First-principles data

Within PBEsol, Ta3WC4 (R-3m, No. 166) is found to have a mean atomic volume of 10.8 Å3/atom.

CoNiSi4 (Imma, No. 74) was studied in PBEsol, where its average DOS within approximately ±0.4 eV of the Fermi level equals 0.202 states/eV per atom.

Ga2AlSbAs2 (Cm, No. 8) ((001) biaxial strain, ε = -2%) was studied in AM05, where its calculated direct gap E_g,dir equals 0.611 eV.

Ba2TiSnO6 (Fm-3m, No. 225) ((110)-plane biaxial strain: +2.25%, cell clamped out of plane) was studied in PBE, where its lowest zone-center optical phonon frequency (negative if imaginary) equals 99.61 cm-1, its average electronic part of the relative permittivity equals 5.470 and its direction-averaged n(0) equals 2.339.

Within PBE, CdZnSSe (P3m1, No. 156) ((0001) biaxial strain, ε = -1%) (remark: doubtful) is found to have a total (electronic + ionic) dielectric constant of 10.2.

MnB2ZrO6 (R-3, No. 148) was studied in PBEsol, where its maximum site-projected spin moment equals 4.400 μB.

Experiment gives CoPt (CuAu type, P4/mmm) a saturation moment per atom of 1 μB (0 K, ordered state). Within WC, CoPt (P63/mmc, No. 194) (AFM, alternating (0001) planes) is found to have a net magnetic moment μ of 0.00 μB/atom.

Within SevenNet-l3i5 (machine-learned potential), Pb2Ga2Te5 (Cm, No. 8) is found to have a heat of formation of -0.25 eV per atom.

Within PBEsol, Zn2STe (P3m1, No. 156) is found to have a lowest zone-center optical phonon frequency (negative if imaginary) of 48.61 cm-1.

NiAg (R-3m, No. 166) was studied in PET-OMat-S (machine-learned potential), where its lowest zone-center optical phonon frequency (negative if imaginary) equals 109.2 cm-1.

When AuAgTe4 (P2/c) is measured, the volume is 27.81 Å³/atom (diffraction). Within PBE, AuAgTe4 (P2/c) is found to have a mean atomic volume of 29.3 Å3/atom.

Al4Ga3P5As2 (R3m, No. 160) was studied in PET-OMAD-S (machine-learned potential), where its bulk elastic modulus equals 77 GPa.

In experiments on unstrained BaTiO3 (Amm2), the volume is 12.85 Å³/atom (diffraction). BaTiO3 (Amm2, No. 38) (uniaxially strained by -0.8% along [100]) was studied in PBE, where its mean atomic volume equals 13.6 Å3/atom.

When Cr2SiO4 (Fddd) is measured, a = 5.701, b = 9.585, c = 11.165 Å (diffraction, on the paper's own axes). Cr2SiO4 (Fddd) (+1.5% uniaxial strain along [001]) was studied in PBE, where its lattice parameter a equals 5.709 Å, its b-axis length equals 9.889 Å, its c equals 11.24 Å, its density equals 4.106 g/cc, its ⟨d_NN⟩ equals 1.752 Å and its distance from silicon to the closest atom in its first coordination shell equals 1.649 Å.

Cu2InGaO4 (P-3m1, No. 164) (shear strain of +1.12% between the [1-100] and [0001] directions) was studied in SevenNet-l3i5 (machine-learned potential), where its strain-induced change in total energy equals 0.134 meV per atom and its shear stress equals 0.299 GPa.

As measured, SiO2 (P3121) has a volume of 12.55 Å³/atom (diffraction). Within MACE-MPA-0 (machine-learned potential), alpha-quartz SiO2 (P3121, No. 152) is found to have a mean atomic volume of 13.4 Å3/atom.